Simulation summary

NaInS2 (I-42d); r2SCAN meta-GGA; mean atomic volume 26.4 Å³/atom [measured: NaInS2 (R-3m): volume = 20.76 Å³/atom (diffraction)]
cesium sodium selenide Cs$_{3}$NaSe$_{4}$ (Immm); r2SCAN meta-GGA; mean atomic volume 40.1 Å³/atom
AlGa$_{7}$P$_{4}$Sb$_{4}$ (R3m); SevenNet-l3i5 (machine-learned potential); mean atomic volume 24.9 Å³/atom
AuAsSe (P2$_{1}$/m); r2SCAN meta-GGA; mean atomic volume 20.8 Å³/atom
hafnium zirconium selenide Hf$_{5}$ZrSe$_{8}$ (P1), [001] axis strained uniaxially by -1%; PET-MAD-S 1.6 (machine-learned potential); mean atomic volume 22.0 Å³/atom
U-Ru-Al compound URuAl$_{5}$ (P4/mmm); GAM (remark: not the ground state; doubtful); mean atomic volume 18.0 Å³/atom
Ag5Cu2 (I4/mmm); r2SCAN meta-GGA; mean atomic volume 15.6 Å³/atom
silver gold oxide Ag$_{3}$Au$_{3}$O$_{4}$ (R$\bar{3}$m), [0001] axis strained uniaxially by +1.2%; GGA-PBEsol; mean atomic volume 16.1 Å³/atom